## In3Ni2 (P-3m1)
PET-OMat-S (machine-learned potential) results
V/N: 18.2 A^3/atom
experimental value: volume 17.65 Å³/atom (diffraction)

## LuThAl6 (P-6m2), neutral He interstitial, 24-atom cell
LDA results
electronic density of states near the Fermi level (within about 0.4 eV): 0.397 states/eV per atom

## GeSi3 (P3m1), P substituting for Si (site 5 of 9), 1 in 27
GGA-PBE results
calculated maximum bandgap in the neighbourhood of the Fermi energy: 0.391 eV
calculated E_gap (HOMO-LUMO): 0.000 eV

## Fe2AsI (P4mm), 2D sheet, 2-layer
LDA results
remark: doubtful
work function: 5.28 eV